Simulation summary

Crystal & Symmetry & System & expt. & Method & Result \\
\hline
Mg2GaNbO6 & R3 & - & - & r2SCAN, at 0 K, by one route & spontaneous polarisation 92.2 μC/cm² \\
CsZnSb2 & P2_1/c & temperature: 300 & - & r2SCAN meta-GGA & maximum directional lattice thermal conductivity at room temperature from the Boltzmann transport equation with r2SCAN 0.56 W/(m K); r2SCAN-BTE orientationally averaged lattice thermal conductivity at room temperature in the isotopically pure limit 0.40 W/(m K); mean fractional phonon linewidth ⟨Γ/ω⟩ at room temperature from r²SCAN 3.4 %; proportion of the phonon thermal conductivity due to interband tunnelling at room temperature in r2SCAN 20 %; four-phonon scattering rate of heat-carrying phonons normalized to their total rate at room temperature (Boltzmann equation, r2SCAN functional) 17 %; r2SCAN BTE mean free path Λ50 at 50% thermal conductivity accumulation at room temperature 10.2 nm \\
RbNbMoO6 & P4_1 & - & - & r2SCAN meta-GGA & volume per atom 15.9 Å3/atom \\
BaH2SeI2 & Pnma & - & - & r2SCAN meta-GGA & volume per atom 30.1 Å3/atom \\
LiCaI3 & R-3c & temperature: 300 & - & PET-OMAD, anharmonic (SCPH), static frequency at 300 K (on a structure that the potential relaxed and DFT didn't) & lowest static optical phonon frequency at Γ (SCPH, ML potential, 300 K) -43 1/cm \\
Ca3PbS4 & Cmmm & - & - & HSE06 hybrid DFT & calculated smallest direct gap 3.30 eV; theoretical density 3.92 g/cm3; energy relative to competing phases 19 meV/atom \\
Hf4C3Cl2 & P-3m1 & - & - & r2SCAN+rVV10 & theoretical density 9.88 g/cm3; energy relative to competing phases 0 meV/atom; atomisation energy per atom 7.29 eV/atom; N(EF) 0.14 per eV per atom \\
ordered Ge0.5Si0.5S2 & I-4 & - & - & r2SCAN meta-GGA & theoretical density 2.72 g/cm3; energy relative to competing phases 9 meV/atom; atomisation energy per atom 3.97 eV/atom \\
boron nitride & F-43m & - & volume 5.91 Å³/atom (diffraction) & HSE06 hybrid DFT & volume per atom 5.8 Å3/atom \\
AuCu3-type ThSn3 & - & - & - & PBEsol with the coupling to phonons & electronic heat capacity coefficient γel 11.39 mJ/(mol K²) \\
RhSbTe & P2_13 & - & - & evGW0 & calculated VBM–CBM gap 0.90 eV \\
ThAsBr & Pmmn & - & - & r2SCAN+rVV10 & splitting between the top two valence bands at the VBM 0.74 eV; smallest vertical gap to the next band up among states near the conduction band edge 0.13 eV; minimum VB1–VB2 splitting over states near the VBM 0.64 eV; average in-plane mh* 0.28 m0 \\